{"formula": "ordered Cs₀.₅K₀.₅I₀.₅Br₀.₅", "sg": "Pmmn", "xc": "PBE", "mean atomic volume [Å³/atom]": 59}
{"formula": "CoZr₄N₄", "sg": "Cmcm", "xc": "r2SCAN", "mean atomic volume [Å³/atom]": 12}
{"formula": "BiMnO3", "sg": "Cc", "xc": "r2SCAN+U+rVV10", "mean atomic volume [Å³/atom]": 12}
{"formula": "Cu₂Mn₃O₈", "sg": "C2/m", "xc": "r2SCAN+U", "mean atomic volume [Å³/atom]": 10, "lab value": "volume 10.04 Å³/atom (diffraction)"}